Calculated properties

a Pourbaix diagram (r²SCAN, with tabulated energies of ions and oxides) run on O12Tl6U (R-3, No. 148), pH: 12.5 finished: ΔG_pbx (pH 12.5, 1.23 V) = 0.02 eV/atom, mole fraction of constituent elements other than O and H leached or evolved as gas at 1.23 V, pH 12.5 = 14 %, volume of oxygen-bearing solid decomposition products relative to the original volume at 1.23 V and pH 12.5 = 0.8